Simulation summary

Crystal  Symmetry  System  Functional  Remark  Result  expt.
Cd2HfO6Sn  No. 146  -  SevenNet-0 (machine-learned potential)  -  volume 13.0 Å³ per atom  -
PtRu  No. 187  -1.5% biaxial strain in the (11-20) plane  optB88-vdW  -  density of states within about 0.2 eV of the Fermi level 1.392 states/eV per atom; mean Fermi velocity 3.517 10⁵ m/s; energy relative to the unstrained cell 8.254 meV/atom; mean in-plane stress, positive in tension -5.839 GPa  -
AlLiTe2  No. 160  -  GW (G0W0 from PBE)  -  calculated smallest direct gap 1.590 eV  -
S4SnTi  No. 164  +0.8% biaxial strain in the (0001) plane  DFT-LDA  -  lowest optical phonon at the zone centre (negative if imaginary) 36.03 cm⁻¹  -
BaCaHf2O6  No. 6  -  RPBE  doubtful: it includes the strain energy of another functional's geometry  formation energy -3.20 eV per atom  -
Ta2MoReS8  Cm  +2.4% biaxial strain in the (100) plane, other dimensions held  r²SCAN+D3(BJ)  doubtful  density of states within about 0.4 eV of the Fermi level 0.223 states/eV per atom  -
VCd2Ge  P4/mmm  -  SevenNet-l3i5 (machine-learned potential)  -  formation energy 0.23 eV per atom  -
Ge2N8Si3Sn  No. 6  -2.4% biaxial strain in the (001) plane  DFT (PBEsol)  -  volume 11.5 Å³ per atom  -
GeMg2N4Sn  No. 7  +2% biaxial strain in the (001) plane, other dimensions held  PET-OMat-S (machine-learned potential)  -  energy relative to the unstrained cell 9.504 meV/atom; mean in-plane stress, positive in tension 5.550 GPa  -
fcc Pt  -  -  r2SCAN meta-GGA  -  bulk modulus 273 GPa  bulk modulus 277 GPa (isothermal)
ordered SnS0.5Se1.5  No. 164  P-3m1 order with 25% unlike pairs  r²SCAN+D3(BJ)  doubtful: it includes the strain energy of another functional's geometry  energy relative to the P3m1 order 0.186 meV/atom  -
Cs2CoSe2  Ibam  -1.6% biaxial strain in the (100) plane  PET-OMat-S (machine-learned potential)  not the ground state  energy relative to the unstrained cell 1.940 meV/atom; mean in-plane stress, positive in tension -0.547 GPa  -
simple cubic Sn  -  -  r²SCAN+D3(BJ)  doubtful  density of states within about 0.2 eV of the Fermi level 0.540 states/eV per atom; mean Fermi velocity 13.71 10⁵ m/s  -
O2Pt  -  2D sheet  DFT-LDA  without LO-TO splitting  highest zone-center phonon frequency 590 cm⁻¹  -
B2LuOs3  No. 191  +0.8% biaxial strain in the (10-10) plane  DFT (PBE)  -  volume 13.3 Å³ per atom  unstrained B2LuOs3 (P6/mmm): volume 13.16 Å³/atom (diffraction)
Ta6CN2  P-31c  -  r2SCAN meta-GGA  -  density of states within about 0.4 eV of the Fermi level 0.287 states/eV per atom; energy relative to the P312 order 0.184 meV/atom  -
Cu2MgNd2  No. 127  -1.6% biaxial strain in the (001) plane  DFT (PBEsol)  -  strain normal to the (001) plane 2.228 %  -
CuPt-ordered InP0.5As0.5  No. 160  +2% biaxial strain in the (0001) plane  GFN1-xTB (tight binding)  -  volume 27.8 Å³ per atom  -
super-Cmcm InSb  -  +1.6% uniaxial strain along [001]  MACE-MPA-0 (machine-learned potential)  doubtful: it relaxed to a cell whose proportions differ from the given one's by over 8%  energy relative to the unstrained cell 0.539 meV/atom; uniaxial stress, positive in tension 0.352 GPa  -
Sc2VN3  P-3m1  +3.6% uniaxial strain along [11-20], other dimensions held  DFT-LDA  -  mean distance to the nearest neighbour 2.123 Å; shortest distance from N to its first shell of neighbours 2.066 Å; longest distance from N to its first shell of neighbours 2.217 Å  -
HgPb2S2Te  No. 107  -  DFT (PBE)  -  density 7.500 g/cm³; mean distance to the nearest neighbour 2.819 Å; lattice constant a 4.188 Å; lattice constant c 20.36 Å; mean distance from the Hg site to its first shell of neighbours 2.609 Å  -
ordered Sn0.5Ge0.125Si0.375  No. 6  -  PW91  doubtful: it includes the strain energy of another functional's geometry  formation energy 0.14 eV per atom  -
6H-ZnS  P63mc  -3% biaxial strain in the (0001) plane  PBE+D3(BJ)+U  -  calculated smallest direct gap 2.389 eV  unstrained ZnS (6H, P63mc): band gap 3.84 eV
ordered W0.25Mo0.75N  No. 10  -  r2SCAN meta-GGA  -  density 10.97 g/cm³; mean distance to the nearest neighbour 2.166 Å  -
ordered GeS0.5Te0.5  No. 8  -  DFT (PBEsol)  -  lattice constant a 7.136 Å; lattice constant b 3.981 Å; lattice constant c 6.800 Å; density 5.553 g/cm³; mean distance to the nearest neighbour 2.590 Å; β of the conventional cell 109.3 °  -
SnSi2Ge3  P3m1  +3% biaxial strain in the (0001) plane  DFT (PBEsol)  -  lattice constant a 4.170 Å; lattice constant c 9.839 Å; density 4.403 g/cm³; mean distance to the nearest neighbour 2.451 Å; shortest distance from Ge to its first shell of neighbours 2.392 Å; longest distance from Ge to its first shell of neighbours 2.649 Å  -
Ge2SnTe3  No. 164  -2% biaxial strain in the (0001) plane  WC  -  calculated band gap 0.00 eV  -
Cd3SeTe2  No. 156  -2.4% uniaxial strain along [0001]  DFT (PBEsol)  -  volume 32.0 Å³ per atom  -
ordered In0.5Al0.5  No. 221  -  PBEsol+SOC  -  density of states within about 0.2 eV of the Fermi level 0.452 states/eV per atom  -
ordered Mg0.5Zn0.5O  No. 8  -  DFT (PBEsol)  -  volume 11.9 Å³ per atom  -
HgSe4TeZn4  No. 44  +1.2% biaxial strain in the (001) plane  HSE06 hybrid DFT  -  calculated smallest direct gap 1.322 eV  -
O6PbSr2Ti  No. 123  at 6 GPa  DFT (PBE)  -  lattice constant a 4.073 Å; lattice constant c 8.096 Å; density 6.507 g/cm³; mean distance to the nearest neighbour 2.140 Å; shortest distance from Pb to its first shell of neighbours 2.037 Å; longest distance from Pb to its first shell of neighbours 2.159 Å  -